Calculated properties

Pt$_5$Al$_3$ (Cmmm, orthorhombic) / PBEsol / lowest optical phonon frequency at Γ (imaginary shown as negative): 44.49 1/cm
SbScO$_3$ (R3m, rhombohedral) / LDA / volume: 14.0 Å³ per atom
ZrSn$_2$S$_3$Se$_3$ (P3m1, trigonal), -0.5% (0001) biaxial strain / r²SCAN+D3(BJ) (remark: without LO-TO splitting) / highest-frequency Γ mode without LO–TO splitting: 336 1/cm
BaB$_2$SiTe$_6$ (P1, triclinic), at the lattice parameters of BaB$_2$SiSe$_6$ / HSE06 / calculated band gap: 1.12 eV
AgInGeSe$_4$ (I$\bar{4}$, tetragonal), +1.5% axial strain in the [001] direction / HSE06 / length of lattice vector a: 5.829 Å / c: 11.17 Å / density: 5.348 g/cm3 / average nearest-neighbor distance: 2.454 Å / minimum distance from Se to its nearest neighbors: 2.377 Å / maximum distance from Se to its first-shell neighbors: 2.679 Å
rhodium trifluoride (RhF$_3$) (R$\bar{3}$c, rhombohedral) / vdW-DF / volume: 12.4 Å³ per atom; vs experiment: volume = 11.64 Å³/atom (diffraction)
ZrSeTe (C2/m, monoclinic), under uniaxial strain of +1.6% in the [100] direction, other dimensions fixed / r²SCAN+SOC / density of states N(E) averaged over approximately E$_F$ ± 0.2 eV: 0.109 states/eV per atom
In4Al4PAs7 (R3m) / HISS+SOC / calculated minimum direct band gap: 1.667 eV / direction-averaged hole mass m$_h$ (harmonic mean): 0.247 m_e
BaZnGe (P6$_3$/mmc, hexagonal), +1.6% (0001) biaxial strain / r2SCAN / calculated band gap: 0.00 eV
TaNi$_5$ (F$\bar{4}$3m, cubic) / PBEsol / volume: 11.4 Å³ per atom
ordered Ga$_{0.5}$Al$_{0.5}$N (R3m, rhombohedral) / r2SCAN / lowest optical phonon frequency at Γ (imaginary shown as negative): 117.7 1/cm / one-third of the trace of the high-frequency dielectric tensor: 4.802 / mean long-wavelength refractive index: 2.191 / extraordinary minus ordinary refractive index: -0.006; vs experiment: Ga0.5Al0.5N (alloy, P63mc): electronic permittivity = 4.4 (film, in the basal plane, infrared ellipsometry)
NbWMoS6 (Cm) / rVV10 / E$_f$: -1.01 eV/atom